Calculations on Sr2SnS3 (C2/c) with GW (G0W0@HSE06) yield a computed E_g of 3.0 eV.
Calculations on Co3CuAl2 (P3m1) (at 6 GPa) with v2-sregTM yield a computed E_g of 0.0 eV.
Calculations on Hf4GaC2Te (P-6m2) with DFT-HSE06 yield a computed E_g of 0.0 eV.
With BEEF-vdW, we obtain for Zr4GaSiC2 (P-6m2) a computed E_g of 0.0 eV.
With DFT-PBEsol, we obtain for CoPtCuAl6 (P4mm) a computed E_g of 0.0 eV.
With DFT-r2SCAN, we obtain for CaLaAlS4 (P2_1/m) a computed E_g of 2.1 eV.
With rev-vdW-DF2, we obtain for Nb2Co5NiAl4 (I4/mmm) a computed E_g of 0.0 eV.
With WC, we obtain for Ru6In5Sn (Cmmm) a computed E_g of 0.0 eV.
Calculations on RhAlCu2 (Pmm2) (-1% biaxial strain in the (001) plane) with optPBE-vdW yield a computed E_g of 0.0 eV.
With SCAN, we obtain for anti-CdI2-type dititanium oxide (P-3m1) (-3% uniaxial strain along [1-100], other dimensions held) a computed E_g of 0.0 eV.
Calculations on Co3Ru2Cu2 (C2/m) (on the lattice of Co3Ni2Cu2) with DFT-PBEsol yield a computed E_g of 0.0 eV.
Calculations on TiCrP (P-62m) (+1.6% biaxial strain in the (0001) plane) with MS-B86bl yield a computed E_g of 0.0 eV.
Calculations on KZnCdBO3Cl2 (R3) (at 0.5 GPa) with DFT-r2SCAN yield a computed E_g of 3.6 eV.
With DFT-HSE06, we obtain for nickel ditelluride (P6_3/mmc) a computed E_g of 0.0 eV. Experimentally, NiTe2 (P-3m1) has a band gap of 0 eV (a metal, no gap).
Calculations on tin monoxide (I4/m) with r2SCAN+rVV10 yield a computed E_g of 1.2 eV. In experiments on SnO (P4/nmm), the band gap is 0.7 eV.
Calculations on SrHOBr (C2/m) with DFT-HSE06 yield a computed E_g of 5.7 eV.
With DFT (LDA), we obtain for NaLiSc2S4 (P3m1) (at 4 GPa) a computed E_g of 1.2 eV.
With DFT-r2SCAN, we obtain for SrBiFeNbO6 (R3) (-0.75% biaxial strain in the (0001) plane) a computed E_g of 0.5 eV.
With DFT-r2SCAN, we obtain for ordered RbSr0.5Ca0.5As0.5P0.5 (Pm) (-1.5% uniaxial strain along [100]) a computed E_g of 1.6 eV.
With DFT-PBEsol, we obtain for InGa2B3As6 (P3m1) a computed E_g of 0.0 eV.
With DFT-PBEsol, we obtain for Ga4Al3P4As3 (Imm2) a computed E_g of 1.1 eV.
With HSE06+D3, we obtain for C8H7NO2 (P2_1) a computed E_g of 3.5 eV.
Calculations on La3Mg4Lu (P4/mmm) (+2.25% biaxial strain in the (001) plane) with DFT-r2SCAN yield a computed E_g of 0.0 eV.
With DFT-r2SCAN, we obtain for gallium(III) selenide (P6_1) (on the lattice of Ga2S3) a computed E_g of 1.6 eV. In experiments on unstrained Ga2Se3 (phase not stated), the band gap is 1.9 eV.